1. IrSrBaO4 [I4mm]: DFT (LDA) (remark: doubtful) largest atomic spin magnetic moment 0.000 μ_B
2. NaKNiF4 [I4mm]: PBE+U largest atomic spin magnetic moment 1.877 μ_B
3. V2TiSr3O9 [P-3m1]: DFT (r2SCAN) largest atomic spin magnetic moment 1.610 μ_B
4. TiTaO4 [P-421m], -1.5% biaxial strain in the (001) plane: DFT (r2SCAN) largest atomic spin magnetic moment 0.808 μ_B, total energy per atom referenced to zero strain 6.203 meV/atom, average in-plane normal stress (+ tensile, − compressive) -5.662 GPa
5. α-ferrous sulphate, +2.4% uniaxial strain along [100]: DFT (PBE) largest atomic spin magnetic moment 3.344 μ_B, total energy per atom referenced to zero strain 1.891 meV/atom; vs observed: unstrained FeSO4 (orthorhombic, Cmcm): ordered moment 4.1 μB (for Fe, 4.2 K)
6. Bi2NiSiO6 [R3]: DFT (PBEsol) largest atomic spin magnetic moment 1.588 μ_B
7. Hg3MnOF6 [P63mc]: DFT (r2SCAN) largest atomic spin magnetic moment 4.560 μ_B
8. manganese dibromide [C2/m], +3% shear strain between [010] and [001]: LDA (VWN) largest atomic spin magnetic moment 4.370 μ_B; vs observed: unstrained MnBr2 (trigonal, P-3m1): ordered moment 5 μB (for Mn, 1.35 K)
9. Cr2Al4O9 [Pbam]: DFT (r2SCAN) largest atomic spin magnetic moment 2.970 μ_B
10. GaOsSr2O6 [Fm-3m]: DFT (r2SCAN) (remark: not the ground state) largest atomic spin magnetic moment 1.353 μ_B
11. FeMnNaF6 [P321]: DFT (r2SCAN) largest atomic spin magnetic moment 4.580 μ_B; vs observed: ordered moment 4.7 μB (for Mn, 2 K, neutron powder diffraction)
12. NbNiLiO4 [P4322]: DFT (r2SCAN) largest atomic spin magnetic moment 1.680 μ_B
13. ZnCoO2 [P3m1], P3m1 order with 17% unlike pairs: DFT (PBE) largest atomic spin magnetic moment 2.442 μ_B
14. CoNa5SO2 [P4/mmm]: DFT (PBEsol) largest atomic spin magnetic moment 1.830 μ_B
15. BaNiF4 [Cmc21], +1.5% uniaxial strain along [100], other dimensions held: vdW-DF largest atomic spin magnetic moment 1.707 μ_B; vs observed: unstrained BaNiF4 (Cmc21): ordered moment 1.96 μB (for Ni, 4.2 K, powder neutron diffraction)
16. Ti2NbHfO8 [Cmmm]: WC largest atomic spin magnetic moment 0.231 μ_B
17. Ti3NbO8 [C2/m], +1.5% biaxial strain in the (001) plane: revPBE largest atomic spin magnetic moment 0.066 μ_B
18. thortveitite-type Mn2P2O7 [C2/m]: AM05 largest atomic spin magnetic moment 4.590 μ_B
19. V2LiO5 [Pnma]: HSEsol largest atomic spin magnetic moment 0.982 μ_B
20. KCrS2 [R-3m], spins alternating (10-11) planes: DFT (PBE) largest atomic spin magnetic moment 2.832 μ_B, ΔE vs. ferromagnetic start 40.06 meV per Cr atom; vs observed: KCrS2 (R-3m): ordered moment 3.04 μB (powder, for Cr, neutron diffraction)
21. CaNi2SiO6 [Cc]: DFT (r2SCAN) largest atomic spin magnetic moment 1.720 μ_B
22. NiCo8Nb2Ta [Pmm2]: DFT (PBEsol) largest atomic spin magnetic moment 0.606 μ_B
23. NdLaO3 [P3m1], -1% biaxial strain in the (0001) plane: DFT (PBE) largest atomic spin magnetic moment 2.797 μ_B, total energy per atom referenced to zero strain 2.527 meV/atom, average in-plane normal stress (+ tensile, − compressive) -2.374 GPa
24. V8NiCo3 [Pm-3m]: revPBE (remark: doubtful) largest atomic spin magnetic moment 0.003 μ_B